Computed values

- Al6P3AsSb2 in Pm, no. 6: ωB97X calculated widest gap near the Fermi level 5.888 eV, calculated gap between filled and empty levels 5.888 eV
- Ga2SeS in R-3m, no. 166, N on the S site, 1 in 8: HSE06+D3(BJ) calculated widest gap near the Fermi level 1.361 eV, calculated gap between filled and empty levels 0.000 eV
- Na3Sr2CaSb2Bi in Amm2, no. 38: LDA calculated widest gap near the Fermi level 0.601 eV, calculated gap between filled and empty levels 0.601 eV
- Ba2WO5 in Pnma, no. 62, Mn on the W site, 1 in 4: HSE06 (remark: doubtful) calculated widest gap near the Fermi level 0.958 eV [experimental value: undoped Ba2WO5 (Pnma): band gap = 3.9 eV (powder, UV-vis diffuse reflectance)]
- H8CdCuO4Cl4 in P-1, neutral Cd interstitial, 36-atom cell: PBEsol calculated widest gap near the Fermi level 1.559 eV, calculated gap between filled and empty levels 1.559 eV
- In5AlSb6 in P3m1, no. 156, As on the Sb site (site 4 of 6), 1 in 18: HSE06 calculated widest gap near the Fermi level 0.378 eV, calculated gap between filled and empty levels 0.378 eV
- Mg2GaPN4 in Pmn21: optPBE-vdW calculated widest gap near the Fermi level 2.711 eV, calculated gap between filled and empty levels 2.711 eV
- Sc2In3GaN6 in P3m1, neutral Ga-on-Sc antisite (site 1 of 2), 36-atom cell: HSE06 calculated widest gap near the Fermi level 2.381 eV, calculated gap between filled and empty levels 2.381 eV
- Na2MnSnSe4 in P-4, neutral Na-on-Mn antisite, 32-atom cell: B1WC calculated widest gap near the Fermi level 1.118 eV, calculated gap between filled and empty levels 1.086 eV, net spin moment of the cell 4 μB, largest spin moment on one atom 4.375 μB
- scheelite-type ScVO4 in I41/a: SCAN+rVV10 calculated widest gap near the Fermi level 2.877 eV, calculated gap between filled and empty levels 2.877 eV [experimental value: ScVO4 (I41/amd): optical gap = 3.49 eV (77 K, lowest band of the luminescence excitation spectrum)]
- chalcopyrite silver gallium sulfide in I-42d, no. 122, Pt on the Ag site, 1 in 8: HSE06 calculated widest gap near the Fermi level 1.344 eV, calculated gap between filled and empty levels 1.344 eV, net spin moment of the cell 1 μB, largest spin moment on one atom 0.590 μB [experimental value: undoped AgGaS2 (I-42d): band gap = 2.7 eV (77 K, photoluminescence excitation)]
- wurtzite zinc selenide, Ta on the Zn site, 1 in 24: LDA (remark: doubtful: the moment doesn't fit the electron count, so bands are partly filled on this k-mesh) calculated widest gap near the Fermi level 1.192 eV, calculated gap between filled and empty levels 0.000 eV [experimental value: undoped ZnSe (wurtzite, P63mc): band gap = 2.8 eV (300 K, direct)]
- Cd4Zn3Te7 in R3m, no. 160, Tl on the Cd site (site 1 of 4), 1 in 12: HSE06 (remark: doubtful: the moment doesn't fit the electron count, so bands are partly filled on this k-mesh) calculated widest gap near the Fermi level 0.750 eV, calculated gap between filled and empty levels 0.000 eV, net spin moment of the cell 0.500 μB, largest spin moment on one atom 0.097 μB
- Ga2Al2AsSb3 in Cm, no. 8, P on the Sb site (site 4 of 6), 1 in 18: HSE06 calculated widest gap near the Fermi level 0.405 eV, calculated gap between filled and empty levels 0.405 eV
- Ga2Al3PAs4 in Imm2, no. 44: HSE06 calculated widest gap near the Fermi level 2.090 eV, calculated gap between filled and empty levels 2.090 eV
- Cs2CuAuCl6 in I4/mmm, no. 139, Se on the Cl site (next to 1 Au), 1 in 18: r2SCANh calculated widest gap near the Fermi level 1.585 eV, calculated gap between filled and empty levels 0.511 eV, net spin moment of the cell 1 μB, largest spin moment on one atom 0.574 μB
- ullmannite-type IrBiS, Pb on the Bi site, 1 in 16: HSE06 calculated widest gap near the Fermi level 1.292 eV, calculated gap between filled and empty levels 0.000 eV
- dicalcium aluminate in Ima2, no. 46: HISS calculated widest gap near the Fermi level 6.265 eV, calculated gap between filled and empty levels 6.265 eV
- SrCdSbBr in R-3m, no. 166: LDA calculated widest gap near the Fermi level 0.254 eV, calculated gap between filled and empty levels 0.254 eV
- BaGaTaO5 in C2/c, no. 15, Pb on the Ga site, 1 in 4: HSE06 calculated widest gap near the Fermi level 1.873 eV, calculated gap between filled and empty levels 1.051 eV, net spin moment of the cell 1 μB, largest spin moment on one atom 0.180 μB
- wurtzite-derived Mg2PN3, Co on the P site, 8.33% Co: DD-r2SCANH calculated widest gap near the Fermi level 3.373 eV, calculated gap between filled and empty levels 3.373 eV [experimental value: undoped Mg2PN3 (Cmc21): band gap = 5.0 eV (powder, diffuse reflectance)]
- Al3As2Sb in P6_3mc, no. 186, neutral vacancy on the Al sublattice (next to 4 As), 48-atom cell: AK13 (remark: doubtful: the moment doesn't fit the electron count, so bands are partly filled on this k-mesh) calculated widest gap near the Fermi level 1.129 eV, calculated gap between filled and empty levels 0.000 eV
- CsH2SI in P2_1/m, no. 11, Se on the I site, 1 in 6: HSE06 calculated widest gap near the Fermi level 2.404 eV, calculated gap between filled and empty levels 1.592 eV, net spin moment of the cell 1 μB, largest spin moment on one atom 0.518 μB
- AgBi3S5 in C2/m, no. 12, Sb on the Bi site (site 1 of 3), 1 in 18: HSE06 calculated widest gap near the Fermi level 1.163 eV, calculated gap between filled and empty levels 1.163 eV [experimental value: undoped AgBi3S5 (C2/m): band gap = 0.6 eV (polycrystal, 295 K, diffuse reflectance absorption edge)]